First-principles data

Stillinger-Weber (force field) predicts that ordered ZnS0.5Se0.5 (space group No. 8) has a cell volume per atom of 21.4 Å3/atom. GGA-PBE gives Pt2Si3 (space group P63/mmc) (-1.6% biaxial strain in the (0001) plane) a cell volume per atom of 15.9 Å3/atom. Experiment gives Li3Pb (Fm-3m) a volume of 18.69 Å³/atom (diffraction). GGA-PBE predicts that Li3Pb (space group No. 225) has a cell volume per atom of 19.0 Å3/atom. GFN1-xTB (tight binding) predicts that Sn2Si7C (space group No. 1) (+1.2% equibiaxial strain in (001)) has a cell volume per atom of 21.0 Å3/atom. SevenNet-0 (machine-learned potential) predicts that ordered Zr0.5Ti0.5SnO4 (space group No. 82) has a cell volume per atom of 11.4 Å3/atom. Experiment gives Ti (P63/mmc) a volume of 17.64 Å³/atom (diffraction). GFN1-xTB (tight binding) gives omega-phase Ti a cell volume per atom of 18.2 Å3/atom. As measured, AgI (P63mc) has a volume of 34.03 Å³/atom (diffraction). GFN1-xTB (tight binding) gives β-AgI a cell volume per atom of 36.0 Å3/atom. DFT-LDA gives Cd2Au (space group I4/mcm) a cell volume per atom of 19.5 Å3/atom.